GGA-PBE gives FeCo2Ni [C2/m] a net magnetic moment μ of 1.6 μB per atom. DFT-LDA gives O6 Ru1 Sr2 Zr1 [I4/m] (-4.5% equibiaxial strain in (001)) a spin polarization around the Fermi energy of -42.87 % and a maximum spin magnetic moment on a single atom of 0.877 μB. GGA-PBE gives Co1 Mn1 Ni1 Ru1 [Pmmm] (remark: doubtful) a net magnetic moment μ of 0.7 μB per atom. GGA-PBEsol gives CaLu2CrO6 [R-3] an average DOS within approximately ±0.2 eV of the Fermi level of 0.535 states/eV per atom, a spin polarization around the Fermi energy of 100 % and a maximum spin magnetic moment on a single atom of 1.882 μB. PET-OMat-S (machine-learned potential) predicts that Pt3Au5 [P4mm] (remark: without LO-TO splitting) has a highest phonon wavenumber at q = 0 (without LO–TO splitting) of 160 cm⁻¹. rev-vdW-DF2 gives Pt1 Te4 W1 [Cm] a formation energy from the elements of -0.1 eV per atom. r²SCAN predicts that LaPd5 [P6/mmm] (+3% biaxial strain in the (0001) plane) has an average DOS within approximately ±0.2 eV of the Fermi level of 0.787 states/eV per atom, a ΔE vs. the undeformed cell of 19.62 meV/atom and a ⟨σ∥⟩ (tension positive) of 5.286 GPa. GGA-PBEsol gives C1 O1 Sc2 [R-3m] (fixed In2CO cell) an average nearest-neighbor distance ⟨dNN⟩ of 2.356 Å and an average nearest-neighbor distance at the 6-coordinate Sc site of 2.378 Å. r²SCAN predicts that a sheet of V2MoReS8 has an electron work function of 5.9 eV. GGA-PBEsol predicts that Co3 Fe4 Ni1 [Cmmm] has an average DOS within approximately ±0.2 eV of the Fermi level of 1.041 states/eV per atom, a spin polarization around the Fermi energy of -70.44 % and a maximum spin magnetic moment on a single atom of 2.760 μB. PET-MAD-S 1.6+D3(BJ) (machine-learned potential) predicts that CdTeMoO6 [P-421m] (+2% biaxial strain in the (001) plane) has a ΔE vs. the undeformed cell of 6.130 meV/atom and a ⟨σ∥⟩ (tension positive) of 3.442 GPa. GGA-PBE gives Au2 Mn1 [I4/mmm] a formation energy from the elements of -0.1 eV per atom. GGA-PBE predicts that N5 V1 W4 [I4/m] (at 1.5 GPa) has a spin polarization around the Fermi energy of 55.41 %. rev-vdW-DF2 predicts that F1 P1 Sb1 Tl1 [R3m] (remark: doubtful) has a c-axis length of 22.10 Å. GGA-PBE predicts that Si2 Ta1 Ti1 [P-6m2] has a cell volume per atom of 16 Å³ per atom. PET-OMAD-S (machine-learned potential) gives beta-Si3N4 [P63/m] an energy per atom referenced to the Fd-3m structure of -73.16 meV/atom. Experiment gives YAlO3 (P63/mmc) a volume of 12.34 Å³/atom (diffraction). MACE-MPA-0 (machine-learned potential) gives hexagonal yttrium monoaluminate a cell volume per atom of 12 Å³ per atom. PET-MAD-S 1.6 (machine-learned potential) predicts that Ge2 Nb1 Si2 Ti3 [Pmm2] (+1.6% equibiaxial strain in (001)) has a cell volume per atom of 16 Å³ per atom. MACE-MPA-0 (machine-learned potential) gives In3 N6 Sc2 Y1 [Cm] (-1.2% equibiaxial strain in (001)) a cell volume per atom of 13 Å³ per atom. DFT-LDA gives Ge2 Sc2 Se5 [P-3m1] an electron effective mass m* of 0.23 m_0. GGA-PBE gives La2YScO6 [P3m1] a cell volume per atom of 15 Å³ per atom. PBE+D3(BJ) predicts that Al1 As1 B1 N1 [P-6m2] has a formation energy from the elements of -0.1 eV per atom. GGA-PBE gives Ge4 S1 Se3 [Pm-3m] a lowest Γ-point phonon frequency excluding acoustic modes (imaginary reported as negative) of -134.7 cm⁻¹. Measurements on TiCo2 (Fd-3m) find a volume of 12.55 Å³/atom (diffraction). MACE-MPA-0 (machine-learned potential) gives cubic Laves phase TiCo2 a cell volume per atom of 13 Å³ per atom. GGA-PBEsol predicts that Br3 Cl3 Cs2 Ge2 [P-4m2] has a calculated E_gap of 0.8 eV. PET-OMAD-S (machine-learned potential) predicts that InSc2AlO6 [R3] has a cell volume per atom of 11 Å³ per atom. GGA-PBEsol predicts that Ga2 N5 Sc3 [I4/mmm] (remark: doubtful: the gap is so narrow that the bands may be crossed or inverted) has a calculated min. direct gap of 0.120 eV. GGA-PBE gives Al3 As3 Ga2 P2 [R3m] a ρ of 3.746 g/cm^3, an average nearest-neighbor distance ⟨dNN⟩ of 2.427 Å, a length of lattice vector a of 3.991 Å, a c-axis length of 48.90 Å and an average nearest-neighbor distance at the 4-coordinate Ga site of 2.444 Å. GGA-PBE gives Ba1 I3 K1 [P4/mbm] a lowest Γ-point phonon frequency excluding acoustic modes (imaginary reported as negative) of -35.72 cm⁻¹. GGA-PBE predicts that Ga1 O4 Sr1 Y1 [I4mm] (at 4 GPa) has a (V − V0)/V0 of -2.678 %. PBE+D3(BJ) gives Si1 Te6 Ti2 [C2/m] (-1% equibiaxial strain in (001)) (remark: doubtful) a ΔE vs. the undeformed cell of 1.680 meV/atom. r²SCAN gives La1 Lu1 O7 Zr2 [Imma] a calculated min. direct gap of 3.660 eV.